Relaxed structures from a DFT study of interstitial Ti in MgAl2O4 (Fd-3m)

They can include metastable forms and reference structures, such as a clean host or a free molecule. Learned potentials proposed many of the starting structures, and made any amorphous part.

A periodic cell (Al24Mg12O48Ti, charge +1, net moment 3 μB), relaxed in HSE06:
85
Lattice="-8.0847 -4.0424 4.0424 -4.0424 4.0424 8.0847 -4.0424 8.0847 -4.0424" pbc="T T T"
Al -4.039 6.083 -2.037
O -6.039 6.189 -1.923
O -9.974 3.951 -0.086
O -4.167 6.193 -0.129
O -5.984 7.999 -0.106
Al -2.037 2.049 -0.008
Al -8.057 4.024 0.049
Al -6.03 6.041 0.03
O -3.944 1.938 0.105
O -6.141 4.149 0.133
O -7.938 5.889 0.122
Mg -11.108 5.098 0.981
Mg -7.048 0.994 1.06
Mg -6.908 9.256 1.164
O -3.927 0.125 1.838
O -10.225 1.932 1.916
O -2.153 1.927 1.909
O -7.957 4.144 1.941
O -6.161 5.953 1.92
Al -10.117 0.018 2.026
Al -2.002 0.045 1.983
Al -4.058 2.054 2.008
Al -6.056 4.04 2.046
Al -8.072 6.038 2.045
O -8.233 -0.091 2.135
O -12.252 3.948 2.12
O -9.979 6.163 2.133
O -8.16 7.988 2.104
Mg -4.433 -1.803 2.232
O -5.953 2.146 2.163
O -4.156 3.939 2.155
Mg -9.114 3.047 3.042
Mg -5.056 7.087 3.042
O -8.234 -1.892 3.94
O -10.024 -0.088 3.935
Ti -4.273 -0.116 3.922
O -8.165 6.166 3.929
O -9.925 7.92 3.873
O -4.158 2.117 3.971
O -5.964 3.926 3.959
Al -12.135 4.066 4.041
Al -10.083 6.041 4.027
Al -8.046 8.084 4.022
Al -8.119 0.019 4.051
Al -6.135 2.044 4.075
Al -4.069 4.041 4.065
O -6.165 8.236 4.14
O -7.973 10.011 4.14
O -6.304 0.176 4.216
O -8.034 1.948 4.192
O -10.232 4.159 4.165
O -12.018 5.983 4.17
Mg -10.964 8.997 4.911
Mg -11.134 1.023 5.06
Mg -7.077 5.046 5.077
O -10.208 5.98 5.943
O -7.993 8.225 5.932
O -8.021 0.134 6.017
O -6.225 1.926 6.018
O -3.955 4.144 5.971
O -12.034 4.178 5.952
Al -6.112 -0.004 6.055
Al -8.12 2.02 6.083
Al -10.125 4.048 6.075
Al -12.077 6.096 6.084
O -10.016 2.133 6.203
O -8.213 3.922 6.198
O -5.976 6.199 6.172
O -13.935 6.271 6.24
O -12.216 8.142 6.174
Mg -9.131 -1.008 7.087
Mg -5.073 3.05 7.085
Mg -9.084 7.093 7.069
O -10.019 3.937 7.965
O -12.183 6.203 7.986
Al -10.188 2.017 8.069
O -8.23 2.132 8.119
Al -8.103 4.09 8.059
Al -14.118 6.102 8.129
O -10.252 0.093 8.21
O -12.062 1.906 8.2
O -6.184 4.181 8.178
O -10.287 1.892 9.969
Al -10.153 0.024 10.127
Al -12.151 2.047 10.122

A periodic cell (Al24Mg12O48Ti, net moment 2 μB), relaxed in HSE06:
85
Lattice="-8.0847 -4.0424 4.0424 -4.0424 4.0424 8.0847 -4.0424 8.0847 -4.0424" pbc="T T T"
Al -4.006 6.084 -2.014
O -5.937 6.217 -1.994
O -4.19 6.168 -0.174
O -5.96 7.996 -0.179
O -10.023 3.971 -0.133
Al -6.063 6.062 -0.102
Al -2.042 2.07 -0.013
Al -8.087 4.078 -0.045
O -6.196 4.147 0.004
O -7.979 5.989 0.026
O -3.947 1.899 0.099
Mg -7.033 9.145 0.938
Mg -7.128 1.037 0.965
Mg -11.127 5.094 0.972
O -6.098 5.931 1.708
O -7.985 4.213 1.845
O -3.928 0.109 1.88
O -2.136 1.91 1.865
Al -6.073 4.076 1.928
Al -8.026 6.138 1.935
Al -10.104 0.045 2.021
Al -2.007 0.021 1.988
O -10.204 1.974 1.963
Al -4.063 2.033 1.975
O -10.023 6.343 1.955
O -8.203 8.102 2.048
O -8.191 -0.088 2.139
O -5.978 2.158 2.057
O -4.152 3.932 2.078
O -12.222 3.97 2.11
Mg -5.091 -0.98 2.999
Mg -9.099 3.121 3.045
Mg -5.309 6.959 3.127
O -7.437 6.407 3.662
Al -10.367 6.393 3.774
O -10.038 8.221 3.776
O -8.212 -1.872 3.93
O -10.013 -0.082 3.934
Al -6.106 2.067 3.931
O -4.167 2.141 3.868
O -5.963 3.941 3.861
Al -8.111 0.04 4.02
Al -4.065 4.043 3.976
Al -8.002 8.112 4.015
O -6.188 0.203 4.085
O -8.011 1.934 4.138
Al -12.152 4.009 4.069
O -12.086 5.981 4.139
O -6.062 8.343 4.215
O -7.896 9.99 4.204
O -10.31 3.918 4.33
Ti -8.509 5.348 4.758
Mg -11.16 1.058 5.007
Mg -11.15 9.134 5.066
Mg -6.324 4.351 5.729
O -7.977 0.154 5.93
Al -6.025 0.151 5.941
O -6.203 2.097 5.879
O -4.108 4.142 5.948
O -7.96 8.221 5.943
O -12.21 4.107 5.996
Al -8.17 2.012 6.06
Al -12.163 6.027 6.114
O -12.254 7.966 6.138
O -10.062 2.058 6.248
Al -10.353 3.929 6.183
O -8.236 3.877 6.235
O -10.323 5.772 6.221
O -14.074 6.206 6.182
O -5.956 6.2 6.188
Mg -9.161 -0.964 7.026
Mg -9.103 7.044 7.015
Mg -4.976 2.875 7.194
O -8.243 2.112 7.991
O -12.272 6.244 7.997
Al -10.149 1.981 8.126
O -10.058 3.85 8.054
Al -8.154 4.027 8.105
O -6.185 4.155 8.067
Al -14.112 6.117 8.135
O -10.272 0.079 8.223
O -12.058 1.893 8.205
O -10.266 1.869 10.023
Al -10.129 -0.019 10.112
Al -12.146 2.062 10.109

A periodic cell (Al24Mg12O48Ti, charge -1, net moment 3 μB), relaxed in HSE06 with forces of up to 0.16 eV/Å left:
85
Lattice="-8.0847 -4.0424 4.0424 -4.0424 4.0424 8.0847 -4.0424 8.0847 -4.0424" pbc="T T T"
Al -2.058 4.048 -1.986
Al -4.054 6.101 -2.019
O -5.944 6.191 -1.894
O -10.057 3.943 -0.093
O -6.162 4.114 -0.064
O -4.15 6.21 -0.102
O -5.964 7.979 -0.092
Al -8.143 4.038 -0.006
Al -6.052 6.076 -0.003
Al -2.009 2.048 0.054
O -7.953 5.919 0.089
O -3.85 2.006 0.287
Mg -11.171 5.089 0.996
Mg -7.138 9.108 0.989
Mg -7.2 1.11 1.137
Al -9.943 7.917 1.756
O -10.255 1.919 1.94
O -7.923 4.104 1.862
O -6.133 5.895 1.874
Al -2.022 0.037 2.031
O -3.876 0.246 2.019
O -2.043 1.953 1.954
Al -6.012 4.014 1.995
Al -8.023 5.986 2.023
O -8.28 -0.142 2.111
Al -3.952 2.097 2.088
O -5.895 2.162 2.105
O -12.244 3.947 2.135
O -4.121 3.999 2.12
O -9.909 6.068 2.091
O -8.076 7.838 2.1
Mg -4.942 -1.14 2.796
Mg -9.109 3.107 3.035
Mg -5.11 7.099 3.029
O -8.248 -1.938 3.898
O -7.928 1.776 3.947
O -4.084 2.205 3.901
O -5.921 3.938 3.896
O -8.197 6.158 3.929
O -9.961 7.941 3.891
O -9.999 -0.082 3.967
Al -8.037 -0.061 4.019
O -6.086 0.002 3.959
Al -5.99 1.971 4.007
Al -12.174 4.087 4.039
Al -4.064 4.088 4.033
Al -10.141 6.065 3.981
Al -8.074 8.067 3.996
O -12.085 5.982 4.117
O -10.298 4.224 4.191
O -6.214 8.208 4.178
O -7.999 9.997 4.157
Mg -11.094 1.085 5.066
Mg -7.122 4.992 5.059
Al -8.27 2.656 5.592
O -5.762 1.639 5.819
Mg -10.481 8.403 5.79
O -7.757 -0.141 5.865
O -4.019 4.154 5.934
O -10.411 6.216 5.909
O -12.133 4.258 5.967
Al -12.287 6.135 6.02
O -8.099 8.19 5.953
O -10.083 2.364 6.174
Al -10.295 4.247 6.195
O -14.14 6.217 6.166
O -6.048 6.194 6.195
O -12.345 8.017 6.179
O -8.517 4.605 6.427
Mg -5.138 3.014 7.044
Mg -9.074 -0.901 7.064
Mg -8.948 6.777 7.063
Ti -7.34 1.384 7.441
O -12.326 6.196 7.972
Al -10.211 2.141 8.148
O -10.207 4.054 8.066
Al -14.211 6.09 8.092
O -10.256 0.2 8.178
O -12.098 1.943 8.19
Al -8.142 4.163 8.199
O -6.187 4.195 8.229
O -8.448 2.393 8.554
Al -10.201 0.053 10.103
O -10.396 1.901 10.057
Al -12.234 2.014 10.101

A periodic cell (Al24Mg12O48Ti, charge -2, net moment 2 μB), relaxed in HSE06 with forces of up to 0.25 eV/Å left:
85
Lattice="-8.0847 -4.0424 4.0424 -4.0424 4.0424 8.0847 -4.0424 8.0847 -4.0424" pbc="T T T"
Al -4.03 6.028 -2.054
Al -6.043 8.022 -2.074
Al -2.043 4.05 -2.009
O -5.912 6.096 -2.013
O -5.957 7.805 -0.248
Al -6.013 5.975 -0.105
O -4.12 6.101 -0.145
Al -1.993 2.026 -0.003
O -9.957 4.008 -0.02
Al -8.062 4.063 0.022
O -6.128 4.09 0.044
O -7.853 5.9 -0.049
O -3.897 1.919 0.109
Mg -6.384 9.337 0.764
Mg -11.242 4.991 0.968
Mg -7.054 0.997 1.066
O -6.051 5.862 1.788
O -3.912 0.11 1.89
O -2.057 1.9 1.915
Al -5.995 4.08 1.928
O -7.952 4.247 1.884
Al -7.968 6.28 1.851
O -10.209 1.932 1.977
Al -3.974 2.031 2.024
O -5.914 2.233 2.05
O -8.237 -0.115 2.102
O -12.259 3.844 2.119
O -4.064 3.92 2.121
O -7.143 8.005 2.095
Al -10.377 7.613 2.435
O -10.665 5.859 2.49
Mg -9.179 3.205 2.958
Mg -5.228 7.112 2.995
Mg -5.059 -0.981 3.118
O -6.262 0.382 3.798
O -5.928 4.031 3.82
Al -7.977 8.22 3.819
O -8.184 -1.874 3.892
O -10.002 -0.119 3.915
Al -6.28 2.206 3.877
O -4.013 2.158 3.921
O -8.264 6.223 3.878
Al -8.078 0.067 3.975
Al -12.165 3.947 4.042
Al -3.999 4.062 4.029
O -8.125 2.027 4.067
O -10.82 7.576 4.15
Al -10.117 5.926 4.191
O -7.865 10.126 4.192
O -10.291 4.087 4.273
O -6.101 8.255 4.272
O -12.534 5.712 4.381
Mg -7.089 5.061 5.013
Mg -11.066 1.019 5.057
Mg -11.22 9.105 5.106
Ti -4.743 0.715 5.358
O -6.26 2.27 5.704
O -7.996 0.186 5.851
O -7.988 8.191 5.888
Al -8.074 2.088 6.008
O -3.924 4.181 5.962
O -10.277 5.878 6.036
O -12.032 4.077 6.062
Al -14.141 8.13 6.143
O -9.982 2.12 6.214
Al -10.179 3.99 6.156
O -8.262 4.007 6.174
Al -12.166 6.062 6.164
O -5.972 6.159 6.165
O -14.044 6.296 6.348
O -12.268 7.977 6.26
Mg -9.059 7.043 7.014
Mg -8.9 -1.009 7.123
Mg -5.06 2.963 7.055
O -8.163 2.169 7.938
O -9.984 3.918 8.034
Al -10.089 2.013 8.105
Al -8.075 4.059 8.079
O -12.212 6.195 8.062
O -10.16 0.113 8.223
O -12.017 1.921 8.178
O -6.15 4.154 8.168
Al -14.104 6.123 8.181
O -10.203 1.936 10.008
Al -12.143 2.038 10.076

A periodic cell (Al24Mg12O48Ti, charge -3, net moment 3 μB), relaxed in HSE06 with forces of up to 0.20 eV/Å left:
85
Lattice="-8.0847 -4.0424 4.0424 -4.0424 4.0424 8.0847 -4.0424 8.0847 -4.0424" pbc="T T T"
Al -6.038 8.017 -2.074
Al -2.044 4.051 -2.004
Al -4.007 6.038 -2.037
O -5.893 6.088 -2.021
O -5.958 7.79 -0.244
O -7.814 5.857 -0.091
Al -5.994 5.961 -0.121
O -4.105 6.106 -0.143
Al -1.983 2.013 -0.005
O -9.933 4.014 -0.016
Al -8.039 4.05 0.009
O -6.1 4.072 0.031
O -3.885 1.913 0.104
Mg -6.486 9.286 0.816
Mg -11.24 4.98 0.958
Mg -7.048 0.99 1.084
O -6.023 5.855 1.759
Al -7.965 6.307 1.797
O -3.901 0.11 1.872
O -2.051 1.897 1.908
Al -5.981 4.086 1.911
O -7.932 4.244 1.871
O -10.181 1.938 2.003
Al -3.967 2.032 2.025
O -5.911 2.247 2.033
O -8.245 -0.12 2.099
O -12.26 3.851 2.133
O -4.052 3.928 2.109
O -7.14 7.947 2.15
Al -10.412 7.574 2.422
O -10.689 5.821 2.505
Mg -9.18 3.247 2.959
Mg -5.259 7.116 2.994
Mg -5.018 -0.953 3.174
O -6.298 0.413 3.752
O -5.929 4.055 3.801
Al -7.979 8.268 3.794
O -8.181 -1.874 3.893
O -10.001 -0.126 3.915
Al -6.295 2.232 3.857
O -4.04 2.189 3.895
O -8.282 6.205 3.909
Al -8.087 0.074 3.97
Al -3.996 4.067 4.028
O -8.147 2.046 4.06
Al -12.184 3.956 4.05
O -10.917 7.536 4.12
Al -10.104 5.925 4.194
O -7.817 10.173 4.246
O -10.306 4.088 4.29
O -6.09 8.272 4.29
O -12.598 5.689 4.401
Mg -7.088 5.053 5.019
Mg -11.053 1.024 5.054
Mg -11.192 9.093 5.084
Ti -4.826 0.725 5.355
O -6.298 2.321 5.679
O -8.028 0.185 5.84
O -7.972 8.202 5.916
Al -8.083 2.092 6.003
O -3.913 4.2 5.965
O -10.289 5.886 6.034
O -12.035 4.075 6.084
Al -14.133 8.131 6.147
O -9.986 2.127 6.223
Al -10.188 3.995 6.167
O -8.278 4.019 6.181
Al -12.184 6.053 6.156
O -5.97 6.156 6.165
O -12.26 7.967 6.248
O -14.039 6.291 6.365
Mg -5.013 2.898 7.027
Mg -9.041 7.027 7.003
Mg -8.901 -1.02 7.154
O -8.16 2.167 7.936
O -9.98 3.922 8.041
Al -10.083 2.02 8.119
Al -8.06 4.053 8.077
O -12.195 6.191 8.066
O -10.159 0.125 8.227
O -12.015 1.929 8.18
O -6.13 4.139 8.157
Al -14.082 6.131 8.2
O -10.187 1.949 10.02
Al -12.133 2.04 10.078

A periodic cell (Al24Mg12O48Ti, charge -1, net moment 1 μB), relaxed in HSE06 with forces of up to 0.22 eV/Å left:
85
Lattice="-8.0847 -4.0424 4.0424 -4.0424 4.0424 8.0847 -4.0424 8.0847 -4.0424" pbc="T T T"
Al -2.056 4.051 -1.985
Al -4.05 6.103 -2.016
O -5.939 6.194 -1.89
O -10.055 3.943 -0.093
O -6.161 4.114 -0.059
O -4.153 6.214 -0.104
O -5.965 7.981 -0.093
Al -8.141 4.04 -0.006
Al -6.052 6.077 -0.001
Al -2.01 2.047 0.052
O -7.952 5.92 0.09
O -3.852 2 0.282
Mg -11.169 5.09 0.997
Mg -7.135 9.11 0.99
Mg -7.199 1.107 1.131
Al -9.943 7.918 1.761
O -10.25 1.922 1.943
O -7.922 4.104 1.862
O -6.133 5.893 1.877
Al -2.023 0.036 2.029
O -3.876 0.245 2.016
O -2.047 1.953 1.951
Al -6.016 4.01 1.999
Al -8.023 5.986 2.023
O -8.278 -0.138 2.114
Al -3.956 2.094 2.085
O -5.898 2.159 2.104
O -12.246 3.949 2.134
O -4.127 3.996 2.122
O -9.906 6.069 2.091
O -8.075 7.84 2.102
Mg -4.941 -1.142 2.792
Mg -9.103 3.111 3.048
Mg -5.107 7.101 3.029
O -8.249 -1.942 3.899
O -4.084 2.202 3.9
O -5.925 3.931 3.907
O -8.197 6.164 3.928
O -9.965 7.94 3.89
O -9.999 -0.082 3.968
Al -8.035 -0.066 4.022
O -6.081 0.002 3.964
O -7.923 1.773 3.961
Al -5.989 1.967 4.005
Al -12.178 4.092 4.038
Al -4.064 4.085 4.033
Al -10.143 6.065 3.979
Al -8.073 8.069 3.997
O -12.089 5.991 4.117
O -10.309 4.23 4.185
O -6.213 8.209 4.179
O -7.996 9.998 4.159
Mg -11.105 1.081 5.061
Mg -7.128 4.995 5.052
Al -8.293 2.64 5.599
O -5.765 1.645 5.82
Mg -10.477 8.408 5.792
O -7.752 -0.147 5.867
O -4.019 4.156 5.933
O -10.41 6.215 5.908
O -12.133 4.262 5.965
Al -12.287 6.136 6.019
O -8.097 8.191 5.953
O -10.106 2.364 6.165
Al -10.292 4.246 6.184
O -14.139 6.221 6.167
O -6.05 6.194 6.193
O -12.343 8.017 6.177
O -8.508 4.597 6.419
Mg -5.126 3.015 7.048
Mg -9.079 -0.897 7.058
Mg -8.949 6.778 7.06
Ti -7.323 1.4 7.448
O -12.324 6.199 7.97
Al -10.206 2.141 8.144
O -10.203 4.055 8.058
Al -14.208 6.09 8.095
O -10.257 0.201 8.177
O -12.097 1.941 8.192
Al -8.142 4.15 8.193
O -6.187 4.192 8.224
O -8.444 2.378 8.564
Al -10.2 0.056 10.103
O -10.398 1.901 10.055
Al -12.234 2.017 10.102

A periodic cell (Al24Mg12O48Ti, charge +4), relaxed in DD-RSH-CAM with forces of up to 0.15 eV/Å left:
85
Lattice="-8.0847 -4.0424 4.0424 -4.0424 4.0424 8.0847 -4.0424 8.0847 -4.0424" pbc="T T T"
Al -4.035 6.098 -2.033
O -6.04 6.223 -1.907
O -9.964 3.964 -0.09
O -4.182 6.245 -0.132
O -6.137 8.024 -0.095
Al -2.06 2.025 -0.012
Al -8.08 4.014 0.029
Al -6.028 6.069 -0.006
O -3.999 1.874 0.125
O -6.192 4.226 0.128
O -7.978 6.161 0.08
Mg -7.066 0.998 1.04
Mg -11.107 5.108 0.98
Mg -6.232 8.532 1.8
O -10.22 1.904 1.889
O -2.212 1.906 1.887
Al -4.089 2.12 1.947
O -7.97 4.218 1.893
O -6.187 6.071 1.897
O -8.151 8.02 1.911
Al -1.989 0.049 1.975
Al -6.071 4.078 2.027
Al -8.105 6.052 2.042
O -8.24 -0.107 2.143
Al -10.12 0.012 2.063
O -3.983 0.081 2.108
O -5.978 2.184 2.141
O -12.27 3.975 2.147
O -9.974 6.21 2.126
Mg -4.451 -1.853 2.228
O -4.178 3.956 2.162
Mg -9.104 3.045 3.008
Mg -4.953 6.952 3.15
O -9.896 7.967 3.846
O -8.247 -1.888 3.941
O -10.053 -0.11 3.938
O -4.203 2.013 3.918
O -5.959 3.946 3.94
O -8.168 6.229 3.898
Al -8.184 -0.012 4.031
Ti -4.203 0.167 4.03
Al -6.188 2.12 4.038
Al -12.067 4.091 4.01
Al -10.083 6.058 4.025
O -6.199 8.246 3.964
O -8.006 1.877 4.131
Al -4.049 4.045 4.082
Al -8.064 8.11 4.107
O -6.045 0.144 4.163
O -10.218 4.162 4.172
O -11.987 5.99 4.153
O -7.991 10.007 4.169
Mg -10.944 9.022 4.923
Mg -11.145 1.04 5.051
Mg -7.094 5.071 5.064
O -8 0.101 5.934
O -12.17 4.184 5.92
O -10.223 5.966 5.939
O -7.974 8.219 5.949
O -6.252 1.905 5.956
Al -8.134 2.009 6.039
O -3.975 4.129 5.96
Al -6.157 0.005 6.081
Al -10.117 4.049 6.07
Al -12.08 6.156 6.066
O -10.01 2.133 6.199
O -8.219 3.898 6.162
O -5.985 6.203 6.174
O -13.949 6.276 6.213
O -12.2 8.164 6.199
Mg -9.159 -1.043 7.08
Mg -5.088 3.019 7.066
Mg -9.119 7.096 7.089
O -10.02 3.924 7.952
Al -8.126 4.057 7.997
O -12.193 6.221 7.97
Al -10.159 1.992 8.083
O -8.23 2.15 8.135
Al -14.131 6.14 8.112
O -10.261 0.084 8.197
O -6.256 4.149 8.21
O -12.008 1.855 8.254
O -10.288 1.86 9.981
Al -10.191 -0.016 10.102
Al -12.142 2.017 10.144

A periodic cell (Al24Mg12O48Ti, charge +3, net moment 1 μB), relaxed in DD-RSH-CAM with forces of up to 0.14 eV/Å left:
85
Lattice="-8.0847 -4.0424 4.0424 -4.0424 4.0424 8.0847 -4.0424 8.0847 -4.0424" pbc="T T T"
Al -4.04 6.088 -2.028
O -6.003 6.186 -1.954
O -6.084 7.95 -0.154
O -9.957 3.941 -0.096
O -4.173 6.208 -0.128
Al -2.056 2.077 0.022
Al -8.07 4.013 0.019
Al -6.007 6.031 0.01
O -3.99 1.922 0.136
O -6.188 4.179 0.107
O -7.962 6.046 0.085
Mg -7.052 1.002 1.04
Mg -11.083 5.083 0.992
Mg -7.669 9.912 1.841
O -10.245 1.937 1.892
O -2.188 1.935 1.919
O -7.973 4.158 1.895
O -6.187 5.941 1.9
Al -10.111 0.023 2.036
O -3.969 0.102 2.009
Al -1.985 0.053 2.006
Al -4.071 2.092 1.988
Al -6.071 4.05 2.029
O -8.173 7.997 2.048
O -12.263 3.944 2.12
Al -8.071 6.008 2.07
O -9.954 6.165 2.139
Al -10.157 8.047 2.051
Mg -4.473 -1.812 2.216
O -8.213 -0.082 2.167
O -5.955 2.159 2.157
O -4.169 3.942 2.162
Mg -9.096 3.024 3.035
Mg -5.09 7.098 3.017
O -8.223 -1.898 3.943
O -10.017 -0.089 3.939
O -8.153 6.178 3.921
O -9.904 7.915 3.878
Ti -4.05 0.007 4.05
Al -6.135 2.069 4.047
O -4.18 2.053 3.973
O -5.955 3.921 3.951
Al -12.124 4.062 4.047
Al -4.073 4.086 4.038
Al -10.086 6.023 4.036
O -7.966 9.996 3.998
Al -8.103 -0.004 4.053
Al -8.038 8.053 4.075
O -6.058 0.15 4.212
O -7.969 1.892 4.185
O -10.21 4.146 4.16
O -12.004 5.956 4.156
O -6.171 8.222 4.171
Mg -10.959 8.976 4.938
Mg -11.13 1.034 5.064
Mg -7.07 5.051 5.077
O -12.014 4.14 5.933
O -10.219 5.958 5.935
O -7.995 8.245 5.935
O -7.964 0.113 5.98
O -6.139 1.914 6.011
O -3.944 3.964 5.951
Al -8.102 2.012 6.085
Al -10.116 4.035 6.063
Al -12.114 6.018 6.054
O -9.982 2.121 6.207
O -8.189 3.897 6.207
O -13.946 6.239 6.208
O -5.966 6.184 6.207
O -12.24 8.178 6.19
Mg -9.144 -1.026 7.108
Mg -9.114 7.091 7.066
Mg -5.225 3.166 7.204
O -10.013 3.921 7.971
O -12.19 6.195 7.955
Al -10.193 2.012 8.065
O -8.218 2.147 8.143
Al -8.146 4.09 8.067
Al -14.076 6.088 8.119
O -10.271 0.117 8.196
O -12.079 1.904 8.23
O -6.28 4.227 8.264
O -10.324 1.86 9.976
Al -10.113 0.007 10.114
Al -12.155 2.081 10.131

A periodic cell (Al24Mg12O48Ti, charge +2, net moment 2 μB), relaxed in DD-RSH-CAM with forces of up to 0.11 eV/Å left:
85
Lattice="-8.0847 -4.0424 4.0424 -4.0424 4.0424 8.0847 -4.0424 8.0847 -4.0424" pbc="T T T"
Al -4.034 6.077 -2.038
O -6.004 6.175 -1.966
O -5.974 7.93 -0.17
O -9.963 3.944 -0.1
O -4.156 6.179 -0.144
Al -2.046 2.078 0.021
Al -8.066 4.031 0.02
Al -6.004 6.034 0.005
O -3.973 1.939 0.128
O -6.174 4.168 0.112
O -7.948 5.98 0.097
Mg -7.053 1.006 1.039
Mg -11.087 5.083 0.988
Mg -7.654 9.861 1.789
O -3.955 0.12 1.947
O -10.235 1.929 1.888
O -2.173 1.937 1.919
O -7.971 4.153 1.904
O -6.182 5.939 1.901
Al -10.102 0.019 2.031
Al -1.982 0.046 2.007
Al -4.067 2.082 1.998
Al -6.071 4.05 2.029
O -12.248 3.925 2.093
Al -8.075 6.018 2.059
O -9.97 6.163 2.139
O -8.188 7.98 2.11
Al -10.161 8.054 2.05
O -8.211 -0.087 2.153
O -5.96 2.16 2.156
O -4.17 3.947 2.153
Mg -4.487 -1.763 2.267
Mg -9.106 3.032 3.038
Mg -5.089 7.093 3.018
O -8.221 -1.901 3.938
O -10.003 -0.087 3.935
O -5.969 3.932 3.946
O -8.169 6.161 3.929
O -9.929 7.91 3.893
Ti -4.051 0.007 4.05
O -4.194 2.119 3.961
Al -12.154 4.054 4.049
Al -4.077 4.069 4.037
Al -10.096 6.021 4.036
O -7.958 9.994 4.004
Al -8.073 0.003 4.051
Al -6.138 2.066 4.053
Al -8.049 8.045 4.054
O -6.168 0.17 4.228
O -7.986 1.921 4.201
O -10.224 4.145 4.165
O -12.006 5.959 4.162
O -6.169 8.221 4.166
Mg -10.985 8.982 4.935
Mg -11.12 1.026 5.061
Mg -7.076 5.049 5.081
O -12.016 4.145 5.947
O -10.222 5.958 5.942
O -7.988 8.234 5.923
O -7.979 0.132 6.007
O -6.139 1.926 6.023
O -3.941 3.981 5.96
Al -8.108 2.022 6.095
Al -10.125 4.039 6.068
Al -12.117 6.03 6.057
O -9.991 2.129 6.211
O -8.197 3.908 6.219
O -13.955 6.238 6.209
O -5.962 6.184 6.201
O -12.243 8.162 6.182
Mg -9.14 -1.025 7.112
Mg -9.108 7.093 7.062
Mg -5.199 3.16 7.206
O -10.015 3.921 7.975
O -12.193 6.2 7.958
Al -10.189 2.009 8.068
O -8.226 2.149 8.138
Al -8.136 4.098 8.088
Al -14.08 6.091 8.117
O -10.264 0.114 8.201
O -12.076 1.9 8.227
O -6.256 4.232 8.248
O -10.313 1.862 9.975
Al -10.113 0.008 10.114
Al -12.152 2.069 10.128

A periodic cell (Al24Mg12O48Ti, charge +1, net moment 3 μB), relaxed in DD-RSH-CAM with forces of up to 0.17 eV/Å left:
85
Lattice="-8.0847 -4.0424 4.0424 -4.0424 4.0424 8.0847 -4.0424 8.0847 -4.0424" pbc="T T T"
Al -4.035 6.081 -2.036
O -6.037 6.193 -1.918
O -9.972 3.945 -0.092
O -4.17 6.193 -0.131
O -5.981 7.992 -0.112
Al -2.031 2.049 -0.01
Al -8.058 4.028 0.048
Al -6.025 6.036 0.032
O -3.936 1.935 0.106
O -6.144 4.149 0.135
O -7.926 5.886 0.121
Mg -11.104 5.099 0.981
Mg -7.048 0.996 1.058
Mg -6.916 9.248 1.158
O -3.913 0.122 1.837
O -10.225 1.929 1.908
O -2.154 1.922 1.904
O -7.953 4.147 1.936
O -6.164 5.947 1.917
Al -10.112 0.018 2.025
Al -1.996 0.046 1.979
Al -4.057 2.052 2.004
Al -6.056 4.037 2.045
Al -8.073 6.035 2.045
O -8.232 -0.095 2.139
O -12.254 3.942 2.124
O -9.977 6.171 2.138
O -8.169 7.981 2.108
Mg -4.443 -1.799 2.237
O -5.948 2.148 2.166
O -4.16 3.932 2.155
Mg -9.115 3.048 3.042
Mg -5.057 7.085 3.043
O -8.232 -1.886 3.935
O -10.014 -0.091 3.931
Ti -4.276 -0.118 3.921
O -8.171 6.168 3.925
O -9.93 7.924 3.881
O -4.165 2.119 3.962
O -5.961 3.926 3.955
Al -12.134 4.063 4.042
Al -10.085 6.046 4.028
Al -8.051 8.084 4.023
Al -8.113 0.022 4.053
Al -6.139 2.051 4.077
Al -4.069 4.039 4.062
O -6.172 8.237 4.142
O -7.973 10.008 4.145
O -6.307 0.195 4.241
O -8.032 1.95 4.196
O -10.235 4.167 4.168
O -12.018 5.978 4.172
Mg -10.968 9 4.917
Mg -11.131 1.019 5.06
Mg -7.077 5.049 5.077
O -12.03 4.178 5.949
O -10.219 5.978 5.941
O -7.987 8.226 5.93
O -8.022 0.143 6.019
O -6.231 1.93 6.018
O -3.951 4.144 5.964
Al -6.119 0.004 6.069
Al -8.121 2.025 6.082
Al -10.124 4.05 6.076
Al -12.085 6.091 6.083
O -10.012 2.138 6.206
O -8.215 3.922 6.207
O -5.967 6.202 6.175
O -13.943 6.264 6.234
O -12.224 8.144 6.178
Mg -9.131 -1.007 7.085
Mg -5.072 3.053 7.084
Mg -9.083 7.091 7.069
O -10.015 3.934 7.962
O -12.189 6.212 7.98
Al -10.188 2.016 8.065
O -8.234 2.137 8.123
Al -8.1 4.091 8.064
Al -14.12 6.1 8.124
O -10.257 0.093 8.209
O -12.056 1.901 8.2
O -6.183 4.186 8.18
O -10.282 1.874 9.956
Al -10.156 0.014 10.122
Al -12.143 2.046 10.121
